Calculated properties

Pd3Ni3Ge2Si in P31m, neutral N interstitial, 27-atom cell, from the pure elements by optPBE-vdW (remark: doubtful: it includes the strain energy of another functional's geometry) → defect formation energy 3.52 eV
2H-aluminum phosphide by DFT (r2SCAN) → energy of formation -0.74 eV per atom [measured: AlP (F-43m): formation enthalpy -166.5 kJ/mol (single crystal, 298 K)]
rhombohedral TaLaBa2O6 in #148 by vdW-DF → calculated widest gap near the Fermi level 3.808 eV, calculated gap between filled and empty levels 3.808 eV
cubic AlRu2Nb in #225, Au_Nb, 1 in every 8 substituted by DFT (PBEsol) → density of states within about 0.4 eV of the Fermi level 0.290 states/eV per atom
tetragonal AlGaIn2As4 in #115, neutral V_In, relative to the pure elements, supercell of 32 atoms by DFT (PBEsol) → defect formation energy 3.25 eV
monoclinic ordered GeS0.25Se0.75 in #4, Ag_Ge (site 4 of 4), 1 in every 16 substituted by r2SCAN+rVV10 → lattice constant a 7.456 Å, lattice constant b 4.501 Å, lattice constant c 11.36 Å, mean distance from the doped site to its 3 nearest neighbours 2.726 Å, change in volume per atom -1.004 %
tetragonal CuHfSc in #107, (110)-oriented surface, 8.9 Å slab by BLYP (remark: doubtful: it includes the strain energy of another functional's geometry) → surface energy 1.21 J/m²
Sn2STe in Pmc21, (010) surface, 9.2 Å film by hybrid DFT (HSE06) (remark: doubtful: the cells may differ in a second way, such as a distortion that only some of them made, so their differences needn't come from the stated change) → surface energy 0.18 J/m²
trigonal CoRh in #164 by DFT (PBEsol) → lowest optical phonon at the zone centre (negative if imaginary) 78.09 cm⁻¹
RhPoBr in C2/m by BEEF-vdW → hole mass (harmonic mean over directions) 1.050 m_e, shear modulus (Hill average) 10.38 GPa, Young's modulus (Hill average) 25.93 GPa, Poisson's ratio (Hill average) 0.250
monoclinic CrSeI in #11, 2D slab, 1 layer thick by r2SCAN+rVV10 → hole mass (harmonic mean over directions) 1.235 m_e, largest spin moment on one atom 3.091 μB
ScHfRhCo in F-43m, (110) surface, 6.7 Å film by DFT (r2SCAN) → spin polarisation near the Fermi level 1.74 %, largest spin moment on one atom 1.454 μB
monoclinic SnSi4C2Ge3 in #8, neutral Ge_C, cell size N_atoms = 30 by hybrid DFT (HSE06) → density of states within about 0.4 eV of the Fermi level 0.104 states/eV per atom
monoclinic PdMnTe4 in #12, (010)-oriented surface, 4.0 Å slab by DFT (r2SCAN) → largest spin moment on one atom 4.400 μB
Nb6MoRu in I4/mmm by DFT (LDA) → density of states within about 0.2 eV of the Fermi level 0.651 states/eV per atom
monoclinic Zn5Au6Mg in #12, neutral V_Zn (site 1 of 3), cell size N_atoms = 24 by BEEF-vdW (remark: doubtful) → density of states within about 0.4 eV of the Fermi level 0.249 states/eV per atom
tetragonal Pb3BaSe3S in #139 by vdW-DF2 (remark: doubtful: it includes the strain energy of another functional's geometry) → energy of mixing from BaPb3S4 and BaPb3Se4 in the P4/mmm structure 12.79 meV/atom
orthorhombic AlAgRuMo5 in #25 by DFT (r2SCAN) → lattice constant a 4.932 Å, lattice constant b 4.975 Å, lattice constant c 4.978 Å
orthorhombic Mn2Sr2O5 in #55 by PBEsol0 (remark: not the ground state) → calculated widest gap near the Fermi level 2.389 eV, calculated gap between filled and empty levels 2.389 eV, largest spin moment on one atom 3.352 μB [measured: ordered moment 3.44 μB (for Mn, 20 K, neutron powder diffraction)]
trigonal GeSb4STe6 in #164, Pb_Sb (next to 6 Te), 1 in every 12 substituted by HLE17 → calculated widest gap near the Fermi level 0.402 eV, calculated gap between filled and empty levels 0.000 eV
monoclinic ZrS2Br2 in #12, 2D slab, 1 layer thick by HSE06+D3 → cleavage energy 0.16 J/m²
triclinic Ti3ZrMg4O12 in #2 by MACE-MPA-0 (machine-learned potential) → volume 10.6 Å³ per atom
tetragonal Mo5W2 in #139 by DFT (PBEsol) → bulk modulus 292 GPa
monoclinic PtSSe in #12, 2D slab, 3L by HSE06+D3 → electron affinity 4.52 eV
tetragonal Sn2Zn13Pt20Mg5 in #79, short dopant–dopant distance by DFT (r2SCAN) → shortest distance between the two Sn atoms 3.603 Å
L12 Ru3Nb in #221, Cr_Nb, 1 in every 8 substituted by r2SCAN-L → density of states within about 0.4 eV of the Fermi level 1.082 states/eV per atom
Zr3S2Se4, sheet by hybrid DFT (HSE06) → ionization potential 6.39 eV
Ca2IrRhZn4 in Amm2 by DFT (LDA) (remark: doubtful: the cell and its end members may not have kept one structure) → energy of mixing from CaRhZn2 and CaIrZn2 in the Cmcm structure -0.141 meV/atom
Pu2Zn3Pd in R-3m by DFT (LDA) (remark: not the ground state; doubtful: it includes the strain energy of another functional's geometry) → energy of mixing from PuZn2 and PuPd2 in the Fd-3m structure -23.38 meV/atom
Hf2MnIn in P4/mmm by PET-OMat-S (machine-learned potential) → bulk modulus 110 GPa
monoclinic MnTaTe2 in #14, 2D slab, 1 layer thick by PBEsol+DMFT → largest lasting moment of a d shell in the paramagnet 1.278 μB, largest instantaneous moment of a d shell 2.355 μB, mass enhancement of the quasiparticles 2.263
orthorhombic ordered CdSe0.4Te0.6 in #44, (100)-oriented surface, 9.0 Å slab by r2SCAN+D4 → electron affinity 3.91 eV